NiGe [Pm-3m] was studied in DFT-PBE, where its volume equals 13 Å³/atom. As measured, NiGe (Pnma) has a volume of 13.40 Å³/atom (diffraction).